Simulation summary

Task: estimate the PBEsol result for Mo4W5 (space group No. 164) (applied [1-100]–[0001] shear of +3%).
Answer: density of states within about 0.2 eV of the Fermi level 0.518 states/eV per atom, energy relative to the unstrained cell 6.909 meV/atom and shear stress 4.760 GPa

Task: estimate the r2SCAN result for C2In3 (space group No. 166).
Answer: density of states within about 0.2 eV of the Fermi level 0.454 states/eV per atom

Task: estimate the PBEsol result for AsGaN3Sc3 (space group No. 156).
Answer: lowest optical phonon at the zone centre (negative if imaginary) 29.50 cm⁻¹

Q: What does SCAN give for Na2ZnSnSeS3 (space group Cm)?
A: The calculated band gap is 1.41 eV.

Q: What does MACE-MPA-0 (machine-learned potential) give for Ag6AlZn (space group No. 187) (remark: without LO-TO splitting)?
A: The highest zone-center phonon is 194 cm-1.

Task: estimate the SCAN result for AsCd2Sb3Sn2 (space group No. 5) (ε = +3% along [100], all other strain components zero).
Answer: calculated band gap 0.00 eV

Q: What does PBEsol give for Ca6HfSSe7 (space group No. 107)?
A: The longitudinal speed of sound in a polycrystal is 4.523 km/s, the transverse speed of sound in a polycrystal is 2.682 km/s and the elastic Debye temperature is 298.8 K.

Task: estimate the PBEsol result for CrMo2Ti (space group No. 123).
Answer: bulk modulus 226 GPa

Task: estimate the r2SCAN result for YLiSTe (space group R-3m) (remark: without LO-TO splitting).
Answer: highest zone-center phonon 320 cm-1

Q: What does PBEsol give for Ga5P4Sb (space group Cm)?
A: The highest zone-centre vibration of the computed cell is 371.9 cm⁻¹.

Q: What does vdW-DF-cx give for wurtzite ZnS (space group P63mc) (-1% biaxial strain in the (10-10) plane)?
A: The energy relative to the unstrained cell is 1.724 meV/atom and the mean in-plane stress, positive in tension is -1.217 GPa.

Task: estimate the PBEsol result for AgAlSe2 (space group No. 115) (+1.5% (001) biaxial strain).
Answer: energy relative to the unstrained cell 1.928 meV/atom and mean in-plane stress, positive in tension 0.852 GPa

Task: estimate the HISS result for CaAg2In (space group I4/mmm).
Answer: volume 22.0 Å³/atom

Q: What does r²SCAN+rVV10 give for As3GeMg2PPb (space group No. 1)?
A: The electron effective mass is 0.09 m_e.

Q: What does PET-OMat-S (machine-learned potential) give for Al2AsPSe6Te2 (space group No. 1)?
A: The bulk modulus is 14 GPa.

Task: estimate the PET-OMAD-S (machine-learned potential) result for In2Te5 (space group No. 87).
Answer: volume 33.1 Å³/atom
Experimentally, In2Te5 (C2/c) has a volume of 35.19 Å³/atom (diffraction).